Within revTPSS, B20 FeGe in P213 is found to have a cell parameter a of 4.593 Å. When it is measured, a = 4.7 Å (cubic B20).
cubic perovskite CsPbCl3 (at the r2SCAN+rVV10 geometry) was studied in PBE0, where its theoretical minimum direct band gap equals 3.29 eV.